Simulation summary

Q: What does HSE06@PBE give for a neutral vacancy on the Te sublattice (VTe) in Mg1 Se1 Sr1 Te1 (R3m, no. 160) (periodic cell with 28 atoms)?
A: The calculated max. energy gap near E_F is 2.175 eV and the calculated energy of the lowest unoccupied state relative to the highest occupied state is 2.175 eV.

Experimentally, S1 Se1 W1 (P3m1) has an optical gap of 1.89 eV (film, 1 layer, 4 K, reflectance contrast and photoluminescence).
Q: What does rev-vdW-DF2 give for a neutral S antisite on the W site (SW) (next to 6 S) in S1 Se1 W1 (P-6m2, no. 187) (periodic cell with 24 atoms)?
A: The calculated max. energy gap near E_F is 0.272 eV and the calculated energy of the lowest unoccupied state relative to the highest occupied state is 0.199 eV.

Q: What does HSE03 give for Ga1 In2 N3 (P6_3mc, no. 186)?
A: The calculated max. energy gap near E_F is 0.927 eV and the calculated energy of the lowest unoccupied state relative to the highest occupied state is 0.927 eV.

Measurements on undoped YNbO4 (C2/c) find an optical gap of 4.3 eV (luminescence excitation spectrum).
Task: estimate the HSE06@PBE result for substitutional N on the O site (NO) (4-fold site) in M-yttrium niobate (12.5% N doping).
Answer: calculated max. energy gap near E_F 2.572 eV, calculated energy of the lowest unoccupied state relative to the highest occupied state 1.691 eV, total magnetic moment per cell 1 μB and maximum site-projected spin moment 0.252 μB